First-principles data

vacancy-ordered double perovskite Cs2PtCl6 [Fm-3m] | PBE0 | calculated band gap E_g 4.22 eV [observed: optical gap 2.16 eV (powder)]
platinum diselenide, freestanding sheet, in the ZrSe2 lattice | PW91 | calculated band gap E_g 1.32 eV
KBiTe2 [R-3m], +1.6% biaxial strain in the (0001) plane | GW (G0W0 from PBE) | calculated band gap E_g 1.51 eV
Ba2MnHgS4 [#123], spins antiparallel between neighbouring (001) planes | HSE03 | calculated band gap E_g 0.00 eV